Simulation summary

Crystal, Space group, Case, Theory, Remark, Calculated band gap [eV], expt.
Os4Ni5, "I4/mmm, No. 139", -, hybrid DFT (HSE06), -, 0.00, -
HfPt2Se5Te, "P3m1, No. 156", -1.5% biaxial strain in the (0001) plane, HSE12s+SOC, -, 0.00, -
CrCo2, "Cmcm, No. 63", "+2% biaxial strain in the (001) plane, other dimensions held", r²SCAN-L, -, 0.00, -
SnY4S7, P-3m1, -, DFT-LDA, -, 1.36, -
Sr4Zr4O11, "Amm2, No. 38", -, hybrid DFT (HSE06), -, 1.06, -
Ga5Al3P5As3, "Pm, No. 6", -, hybrid DFT (HSE06), -, 1.18, -
alpha-WO3, "P4/ncc, No. 130", "+3.6% uniaxial strain along [100], other dimensions held", hybrid DFT (HSE06), -, 1.58, unstrained WO3 (P21/c): band gap = 2.75 eV (crystalline)
BSe, "R-3m, No. 166", at 3 GPa, HSE03, -, 2.13, -
Cs3RbNa2BiAs, "P3m1, No. 156", -, DFT (PBEsol), -, 0.15, -
PdNi2, "P-3m1, No. 164", -0.75% biaxial strain in the (0001) plane, rMS-RPBEl, -, 0.00, -
InGa3N2As2, "R3m, No. 160", at 12 GPa, BEEF-vdW, -, 0.00, -
MnFeCo3PtNi2, "P2/m, No. 10", +3.6% biaxial strain in the (001) plane, DFT (PBEsol), -, 0.00, -
FeCoPd4, P21/m, -, hybrid DFT (HSE06), -, 0.00, -
KTiSe2, "C2/c, No. 15", -, DFT (PBEsol), -, 0.20, -
Rb2SiF6, "Fm-3m, No. 225", -, GW (G0W0@PBE), -, 11.45, -
C26H12S8, P-1, at 1 GPa, HSE06+D3(BJ), -, 1.92, -
Ta4Se3S5, "Cm, No. 8", Cm order with 58% unlike pairs, HSE06+D3(BJ), -, 0.00, -
MgAg2SnSe4, "I-42m, No. 121", +1.5% biaxial strain in the (110) plane, AM05, doubtful: the gap is so narrow that the bands may be crossed or inverted, 0.07, -
Co2HfSi2, "I4/mmm, No. 139", +3% uniaxial strain along [110], hybrid DFT (HSE06), -, 0.00, -
Ta3Pb, "I-42m, No. 121", -1.5% biaxial strain in the (110) plane, hybrid DFT (HSE06), -, 0.00, "unstrained Ta3Pb (Pm-3n): band gap = 0 eV (a metal, no gap)"
WMo2TaO8, "P2/m, No. 10", -, DFT (r2SCAN), -, 0.00, -
TaS2, "R-3m, No. 166", at 2 GPa, rev-vdW-DF2, -, 0.00, -
Sn2Si2CGe3, "Cmm2, No. 35", -, hybrid DFT (HSE06), -, 0.00, -
wurtz-stannite Ag2CdSiS4, -, -, hybrid DFT (HSE06), -, 2.24, "band gap = 2.56 eV (powder, diffuse reflectance)"
Fe3CoPd2Ni6, "P4mm, No. 99", +1.5% biaxial strain in the (110) plane, HSEsol, -, 0.00, -
LuCu2Si, "Cmcm, No. 63", +1% biaxial strain in the (100) plane, DFT (PBEsol), -, 0.00, -
Ba2SnP2, "Immm, No. 71", -, OFR2, -, 0.00, -
SrAsH, "R3m, No. 160", -0.75% biaxial strain in the (0001) plane, DFT (PBEsol), -, 0.40, -
B2SbAs, Cm, Cm order with 56% unlike pairs, GW (G0W0@HSE06), -, 1.37, -
F, "Pbca, No. 61", -, HSE06+D3(BJ), -, 5.77, -
Mg2ZnO3, "I4/mmm, No. 139", "+1% biaxial strain in the (100) plane, other dimensions held", DFT (PBEsol), -, 2.19, -
GePb8C3, "P3m1, No. 156", -, MS2, -, 0.00, -